Computed values

Q: What does B3LYP give for tetragonal sodium thioantimonate?
A: The ω$_{max}$(Γ) with LO-TO splitting is 392 cm-1.

Q: What does r2SCAN+D3 give for potassium cyanide (space group Pmmn) (remark: in the model cell's axes, which needn't be the real crystal's)?
A: The C$_{11}$ is 29.0 GPa, the C$_{12}$ is 3.4 GPa, the C$_{13}$ is 22.4 GPa, the C$_{33}$ is 42.5 GPa, the C$_{44}$ is 3.2 GPa and the C$_{66}$ is 4.2 GPa.

Q: What does GGA-PBEsol give for wittichenite BiCu$_3$S$_3$ (remark: it relaxed far from the starting structure)?
A: The unit-cell edge length a is 6.312 Å, the lattice parameter b is 7.452 Å and the c lattice constant is 10.472 Å.
Experimentally, it has a = 6.706 Å (300 K, powder XRD, on the paper's own axes).

Q: What does HSE give for barite-type potassium perchlorate?
A: The atomic volume is 16 Å³ per atom.
When KClO4 (Pnma) is measured, the volume is 14.80 Å³/atom (120 K, diffraction).

Task: estimate the rev-vdW-DF2 result for Cs$_2$CuNbSe$_4$ (space group Fddd).
Answer: atomic volume 33 Å³ per atom
Measurements on it find a volume of 33.39 Å³/atom (293 K, diffraction).

Q: What does BEEF-vdW give for Cr2N (space group P-31m)?
A: The calculated energy band gap is 0.0 eV.
Measurements on it find a band gap of 0 eV (metallic, no gap).

Task: estimate the PBE+D3 result for Ag$_7$PbP$_3$S$_{12}$ (space group P2$_1$/c).
Answer: atomic volume 21 Å³ per atom
When it is measured, the volume is 21.37 Å³/atom (293 K, diffraction).

Q: What does PBE0 give for NaCl-type strontium sulfide?
A: The zone-centre transverse optical phonon frequency is 181 cm-1.
Experiment gives it a zone-centre TO phonon of 194 cm⁻¹ (NaCl type).

Q: What does revTPSS give for hcp magnesium?
A: The bulk modulus K is 38 GPa.
When it is measured, the bulk modulus is 35.6 GPa (hcp, 298 K, annealed).

Q: What does LC-ωPBE give for uranium dioxide (space group Fm$\bar{3}$m) (geometry: r2SCAN+U)?
A: The calculated energy band gap is 8.6 eV.
In experiments on it, the band gap is 2.0 eV (fluorite).

Q: What does optB88-vdW give for delafossite PdCrO$_2$?
A: The atomic volume is 11 Å³ per atom.

Q: What does BLYP give for Ni2Si (space group Pnma) (remark: it relaxed far from the starting structure)?
A: The atomic volume is 12 Å³ per atom.
Measurements on Ni2Si (Pnma) find a volume of 10.87 Å³/atom (diffraction).

Task: estimate the HSE06+D3 result for rock salt barium sulfide.
Answer: C$_{33}$ 114 GPa, C$_{44}$ 18.4 GPa and C$_{66}$ 18.4 GPa

Q: What does optB86b-vdW give for cubic cobalt(II) oxide (space group Fm$\bar{3}$m)?
A: The E$_{form}$ is -0.8 eV atom⁻¹.
Measurements on it find a formation enthalpy of -237.9 kJ/mol.

Task: estimate the revTPSS result for C15 HoPt$_2$.
Answer: unit-cell edge length a 7.577 Å
As measured, it has a = 7.586 Å (diffraction).

Task: estimate the r²SCAN result for orthorhombic platinum silicide (space group Pnma).
Answer: unit-cell edge length a 5.616 Å, lattice parameter b 3.610 Å and c lattice constant 5.950 Å
In the lab, it shows a = 5.577, b = 3.587, c = 5.916 Å (diffraction, on the paper's own axes).

Q: What does r2SCANh give for fcc calcium (space group Fm$\bar{3}$m)?
A: The magnetic moment is 0.0 μB per atom.

Q: What does HSE give for LiAl(PO4)(OH) (space group P-1) (remark: of the electrons alone, at long wavelengths)?
A: The index of refraction is 1.61 and the birefringence is 0.0293.
Measurements on it find a refractive index of 1.629 (at 589 nm, middle principal value).

Q: What does HSE give for theta-Fe$_4$Al$_{13}$ (space group C2/m)?
A: The magnetic moment is 0.0 μB per atom.

Task: estimate the HSE result for bytízite (Cu$_3$SbSe$_3$).
Answer: unit-cell edge length a 8.051 Å, lattice parameter b 10.638 Å and c lattice constant 6.937 Å
Experimentally, it has a = 7.981, b = 10.604, c = 6.834 Å (powder, X-ray diffraction, on the paper's own axes).

Task: estimate the HSE06+D3 result for La$_3$CuO$_2$S$_3$ (space group Pnma).
Answer: unit-cell edge length a 13.838 Å, lattice parameter b 3.882 Å and c lattice constant 12.317 Å
Experimentally, La3CuO2S3 (Pnma) has a = 14.032, b = 3.934, c = 12.521 Å (diffraction, on the paper's own axes).

Q: What does HSE06+D3 give for NaCl-type lutetium nitride?
A: The atomic volume is 13 Å³ per atom.
Experimentally, it has a volume of 13.53 Å³/atom (diffraction).

Task: estimate the HSE result for barium yttrium tantalate (space group Fm$\bar{3}$m).
Answer: electronic part of the relative permittivity (ε$_{el}$) 4.05

Q: What does r²SCAN give for chromium gallium carbide (space group P6$_3$/mmc)?
A: The bulk modulus K is 143 GPa.
In experiments on it, the bulk modulus is 188 GPa (MAX phase).

Q: What does PBE+D3 give for ZnAl2O4 spinel (space group Fd-3m) (remark: without LO-TO splitting)?
A: The highest-frequency Γ mode without LO–TO splitting is 755 cm-1.
When it is measured, the highest zone-centre phonon is 758 cm⁻¹ (single crystal, Raman).

Q: What does optB86b-vdW give for rubidium tetrachloroaurate (space group C2/c)?
A: The E$_{form}$ is -1.1 eV atom⁻¹.
Experimentally, it has a formation enthalpy of -614 kJ/mol (isoperibol solution calorimetry).

Q: What does BEEF-vdW give for Hf$_2$Au (space group I4/mmm)?
A: The E$_{form}$ is -0.4 eV atom⁻¹.

Q: What does LAK give for CaMn2O4 (space group Pbcm) (remark: in its own antiferromagnetic order)?
A: The magnetic moment is 0.0 μB per atom.

Task: estimate the GGA-PBEsol result for vacancy-ordered double perovskite rubidium hexabromostannate (space group Fm$\bar{3}$m).
Answer: unit-cell edge length a 10.640 Å
Measurements on it find a = 10.678 Å (powder X-ray diffraction).

Task: estimate the rVV10 result for ferroselite (iron diselenide).
Answer: C$_{33}$ 214 GPa, C$_{44}$ 65.0 GPa and C$_{66}$ 98.8 GPa

Task: estimate the r2SCANh result for rhenium(VII) oxide (space group P2$_1$2$_1$2$_1$).
Answer: E$_{form}$ -1.6 eV atom⁻¹
Experiment gives Re2O7 (P212121) a formation enthalpy of -1240.1 kJ/mol (298 K).

Q: What does r2SCAN+D3 give for YNi2B2C (space group I4/mmm)?
A: The C$_{33}$ is 289 GPa, the C$_{44}$ is 68.8 GPa and the C$_{66}$ is 144 GPa.
In experiments on YNi2B2C (I4/mmm), the C33 is 261 GPa (300 K, ultrasound), the C44 is 64.4 GPa (single crystal, 300 K, resonant ultrasound spectroscopy) and the C66 is 143 GPa (single crystal, 300 K, ultrasonic time of flight).